At the HSE06 level, HgAl₂Te₄ [I4̄, no. 82] shows a theoretical Eg^dir of 1.89 eV.

According to HSE06, BiCoS₃ [Pnma, no. 62] has a theoretical Eg^dir of 1.67 eV.

According to HSEsol, CsAgCl₃ [I4/mmm, no. 139] has a theoretical Eg^dir of 0.41 eV, a theoretical density of 4.15 g/cm^3 and an energy relative to the most stable decomposition products of -38 meV atom⁻¹.

At the r2SCAN+rVV10 level, Cs₂CoCrS₄ [Fddd, no. 70] shows a theoretical Eg^dir of 0.35 eV.

According to HSE06, B1 magnesium sulphide has a theoretical Eg^dir of 4.82 eV.

At the r2SCAN+rVV10 level, BaAuO₂Br [Ama2, no. 40] shows a theoretical Eg^dir of 1.44 eV.

At the HSE06 level, RbNa₂Zn₃As₃ [P4/nmm, no. 129] shows a theoretical Eg^dir of 1.04 eV.

At the HSE06 level, Rb₂SnBr₅Cl [I4mm, no. 107] shows a theoretical Eg^dir of 2.18 eV.

At the r²SCAN level, arsenic pentachloride [P4̄3m, no. 215] shows a theoretical Eg^dir of 1.91 eV.

At the r²SCAN level, SrGeF₄ [Cmcm, no. 63] shows a theoretical Eg^dir of 5.12 eV.

According to HSE06, BiCd2VO6 [Cmc21] has a theoretical Eg^dir of 3.56 eV. In experiments on BiCd2VO6 (Cmc21), the band gap is 2.78 eV (powder, 295 K, diffuse reflectance).

At the PBE0 level, KMg₂(CO₃)₂(HCO₃)·2H₂O [P1, no. 1] shows a theoretical Eg^dir of 7.19 eV, a theoretical density of 2.37 g/cm^3 and an energy relative to the most stable decomposition products of 71 meV atom⁻¹.